Within r2SCAN, CoTiAl6 in P-6m2 is found to have a volume of 15.6 Å³ per atom.
Within MACE-MPA-0 (machine-learned potential), TiCoGeSi in Pmn2_1 is found to have a volume of 13.5 Å³ per atom.
BeHg3S4 in P-43m (+1.2% biaxial strain in the (001) plane) was studied in PBEsol, where its volume equals 22.3 Å³ per atom.
WAl4 in I4/m was studied in MACE-MPA-0 (machine-learned potential), where its volume equals 14.6 Å³ per atom.
cadmium germanium phosphide chalcopyrite was studied in r2SCAN, where its volume equals 22.5 Å³ per atom. Experiment gives it a volume of 22.15 Å³/atom (diffraction).
Within r2SCAN, RbMgCrBr6 in P312 is found to have a volume of 33.5 Å³ per atom.
Within r2SCAN+D3(BJ), C24H18N6 in P-1 (+1.2% biaxial strain in the (010) plane) is found to have a volume of 9.8 Å³ per atom. Experiment gives unstrained C24H18N6 (P-1) a volume of 10.20 Å³/atom (298 K, diffraction).
6R-tantalum(IV) sulfide (-1.6% uniaxial strain along [1-100]) was studied in rev-vdW-DF2, where its volume equals 18.8 Å³ per atom. In the lab, unstrained TaS2 (Fmm2) shows a volume of 35.06 Å³/atom (diffraction).
Within PET-MAD-S 1.6 (machine-learned potential), LaSc3As4Se4 in Pm is found to have a volume of 21.5 Å³ per atom.
Within HSE06, A15 V3Co (-2% biaxial strain in the (110) plane) is found to have a volume of 11.8 Å³ per atom.
Ta2MoMn in Fm-3m was studied in HSE06, where its volume equals 15.4 Å³ per atom.
HfPtAu7 in Imm2 was studied in SG4, where its volume equals 17.0 Å³ per atom.
Within GFN1-xTB (tight binding), Pb2Se3 in R-3c (-1% biaxial strain in the (0001) plane) is found to have a volume of 27.2 Å³ per atom.
Within PET-MAD-S 1.6 (machine-learned potential), Hf4MoN4 in I4/m is found to have a volume of 12.4 Å³ per atom.
pyrite iridium dioxide (+1.5% biaxial strain in the (001) plane) was studied in PET-OMat-S (machine-learned potential), where its volume equals 10.2 Å³ per atom. In experiments on unstrained IrO2 (P42/mnm), the volume is 10.68 Å³/atom (diffraction).
KBaP in F-43m (-2.4% biaxial strain in the (110) plane) was studied in r2SCAN, where its volume equals 36.1 Å³ per atom.
ScPd2Sb in Fm-3m was studied in PET-OMat-S (machine-learned potential), where its volume equals 18.1 Å³ per atom.
Within SevenNet-0+D3(BJ) (machine-learned potential), Li2PtBr6 in Fm-3m is found to have a volume of 26.5 Å³ per atom.
Within HSE06, URuSb2 in P4/nmm (remark: doubtful) is found to have a volume of 22.4 Å³ per atom.
Hf5C4O in Immm was studied in r2SCAN, where its volume equals 12.4 Å³ per atom.
Within r2SCAN, BaCdTiSe4 in P2_1/m (-1% biaxial strain in the (100) plane) is found to have a volume of 29.0 Å³ per atom.
BaMgZnBi2 in Cmc21 was studied in r2SCAN, where its volume equals 31.1 Å³ per atom.
Within PET-OMat-S (machine-learned potential), MoP (molybdenum phosphide) in P6_3/mmc (-2% biaxial strain in the (0001) plane) is found to have a volume of 14.2 Å³ per atom. In the lab, unstrained MoP (P-6m2) shows a volume of 14.35 Å³/atom (diffraction).
Within r2SCAN+rVV10, Ge2Sn3ZnO6 in P4mm (at 1 GPa) is found to have a volume of 15.2 Å³ per atom.
Within PBEsol, ZrNbO4 in R-3m is found to have a volume of 10.4 Å³ per atom.
Ru3GaC in Pm-3m was studied in BLYP, where its volume equals 13.8 Å³ per atom.
Y3AsS in P21/m was studied in r2SCAN, where its volume equals 25.3 Å³ per atom.
RhCo4Ga5 in P4/mmm (-0.5% uniaxial strain along [001]) was studied in r2SCAN (remark: doubtful), where its volume equals 12.0 Å³ per atom.
Within PBEsol, Ti2V4Pd3 in Fmm2 is found to have a volume of 14.3 Å³ per atom.
Within PET-MAD-S 1.6 (machine-learned potential), Hf6CO2 in P-31m is found to have a volume of 15.5 Å³ per atom.
Within EAM (force field), Ti6W5Al in Immm is found to have a volume of 16.8 Å³ per atom.
CoAg2Ni6Cu6 in Fmm2 (at 4 GPa) was studied in PBEsol, where its volume equals 11.4 Å³ per atom.